Zn3Be2Te5 in C2; DFT-HSE06; calculated smallest direct band-gap energy Eg,dir 3.01 eV; D_calc 5.42 g/cm3; energy above the convex hull of competing phases 12 meV atom⁻¹; vs measured: Zn3Be2Te5 (alloy, F-43m): smallest direct gap 2.97 eV (film, doped, 295 K, optical absorption edge)
zinc diphosphate in Pmn2₁; DFT-r2SCAN; calculated smallest direct band-gap energy Eg,dir 4.99 eV
BaNiTeO₆ in P312; DFT-HSE06; calculated smallest direct band-gap energy Eg,dir 3.19 eV
NaSr₈N₄I₅ in P3̄m1; DFT-r2SCAN; calculated smallest direct band-gap energy Eg,dir 2.29 eV